DFT results

A sheet of HfSe2 (space group R-3m) (1 layer) was studied in rVV10, where its ionization potential equals 5.68 eV.

Within r2SCAN, the (001) facet of CaCo₄In₆ (space group I4̄2m) (thickness t = 9.5 Å) is found to have a work function of 4.49 eV.

PuOI (space group P4/nmm) was studied in LDA+U, where its magnetic moment equals 1.67 μB/atom.

The (112̄0) facet of Mg₂Zn₃S₄Te (space group R3m) (thickness t = 5.9 Å) was studied in HSE06, where its electron affinity equals 3.05 eV.

Ba2ZrSnO6 (space group P4/mmm) was studied in HSE06, where its calculated widest gap near the Fermi level equals 5.032 eV and its calculated gap between filled and empty levels equals 5.032 eV. Experimentally, BaZr0.5Sn0.5O3 (alloy, Pm-3m) has a band gap of 4.2 eV (UV-vis diffuse reflectance at room temperature).

The (100) facet of BaCrO₄ (space group Cmcm) (thickness t = 7.7 Å) was studied in HSE06, where its surface energy equals 0.20 J/m2.

A cadmium-for-gallium substitution (Cd_Ga) (site 2 of 4) in ordered GaSe₀.₇₅S₀.₂₅ (space group P6̄m2) (12.5% Cd-doped) was studied in r2SCAN (remark: doubtful), where its net spin moment of the cell equals 0.219 μB and its largest spin moment on one atom equals 0.058 μB.

A tellurium-for-iodine substitution (Te_I) in HfBr₂I₂ (space group P1̄) (1 of 12 replaced) was studied in LDA, where its calculated widest gap near the Fermi level equals 1.614 eV and its calculated gap between filled and empty levels equals 0.210 eV.

Within r2SCAN, the (010) facet of MgBe₂Te₃ (space group Cc) (thickness t = 18.9 Å) is found to have an electron affinity of 3.08 eV.

Within PBEsol, a neutral gold self-interstitial (Auᵢ) in Y₄AuAg₃ (space group P4/mmm) (supercell of 32 atoms) is found to have a density of states within about 0.4 eV of the Fermi level of 0.703 states/eV per atom.

An arsenic-for-silicon substitution (As_Si) (site 1 of 2) in Mo₄Co₄GeSi₃ (space group C2) (1 of 9 replaced) was studied in MS-B86bl, where its density of states within about 0.4 eV of the Fermi level equals 0.644 states/eV per atom.

A neutral Pt vacancy (site 3 of 4) in La2MnPt9 (space group P4/mmm) (24-atom cell) was studied in TM, where its density of states within about 0.4 eV of the Fermi level equals 0.662 states/eV per atom, its spin polarisation near the Fermi level equals 9.00 %, its net spin moment of the cell equals 9.146 μB and its largest spin moment on one atom equals 3.921 μB.

Within PBEsol, Ca₂Mg₆Y (space group P6/mmm) is found to have a formation energy of -0.05 eV/atom.

Within PBEsol, Zr₂FeIn (space group P4/mmm) is found to have a bulk modulus of 114 GPa.

Within r2SCAN, the (010) facet of Ba₂SrPd (space group Immm) (thickness t = 6.1 Å) is found to have a work function of 2.28 eV.

Within rSCAN, Sr₂SiO₄ (space group I4/mmm) is found to have an electron effective mass of 0.54 m_e.